Simulation summary

WMoReS6, two-dimensional crystal | PBEsol | work function: 4.2 eV
TiCo [Pm-3m] | PBE (remark: not the ground state) | density of states within about 0.2 eV of the Fermi level: 0.865 states/eV per atom | mean Fermi velocity: 3.464 10⁵ m/s | largest spin moment on one atom: 0.953 μB
HfMoCN [P3m1], -1% biaxial strain in the (0001) plane | PBEsol | volume: 11 Å³ per atom
h-boron nitride [P63/mmc, hexagonal] | LDA | mean electron effective mass: 0.49 electron masses
B1 cadmium telluride | PBEsol | density: 7.380 g/cm³ | mean distance to the nearest neighbour: 3.000 Å | lattice constant a: 6.000 Å | mean distance from the Te site to its 6 nearest neighbours: 3.000 Å [lab value: CdTe (phase not stated): density 5.87 g/cm³ (4 K)]
GeSn2N4 [R3m] | PBEsol (remark: doubtful: the gap is so narrow that the bands may be inverted) | mean electron effective mass: 0.11 electron masses
defect chalcopyrite cadmium gallium selenide | PET-OMAD-S (machine-learned potential) | volume: 25 Å³ per atom [lab value: volume 25.28 Å³/atom (diffraction)]
NbWMo2Se8 [P3m1, trigonal], under 6 GPa pressure | GFN1-xTB (tight binding) | density of states within about 0.4 eV of the Fermi level: 0.288 states/eV per atom
MnNiS2 [R-3m, rhombohedral] | LDA | lattice constant a: 3.335 Å | lattice constant c: 16.37 Å | density: 5.617 g/cm³ | mean distance to the nearest neighbour: 2.345 Å
SnGe3O8 [Cmmm], -3% uniaxial strain along [001] | r2SCAN+D3(BJ) | hole mass (harmonic mean over directions): 1.373 m_e | energy relative to the unstrained cell: 13.19 meV/atom | uniaxial stress, positive in tension: -14.20 GPa
InGaAl2N4 [P3m1, trigonal] | PBEsol | lattice constant a: 3.223 Å | lattice constant c: 21.13 Å | density: 5.147 g/cm³ | mean distance to the nearest neighbour: 1.929 Å | shortest distance from In to its first shell of neighbours: 2.069 Å | longest distance from In to its first shell of neighbours: 2.176 Å
SnSi2O6 [C2, monoclinic], in the unit cell of GeSi2O6 | HSE06@PBE | computed smallest direct gap: 5.396 eV
PdCoSe2 [R-3m, rhombohedral], biaxially strained by -2.4% in the (0001) plane | PBE | volume: 18 Å³ per atom
CdH2O2, two-dimensional crystal | PET-OMat-S (machine-learned potential) | lowest optical phonon at the zone centre (negative if imaginary): 205.6 cm⁻¹
Cd2Zn2S3Se [P3m1] | HSE06@PBE | computed band gap: 1.7 eV
Li2BiSbS4 [Pmma, orthorhombic], under 1 GPa pressure | mBJ | computed band gap: 0.0 eV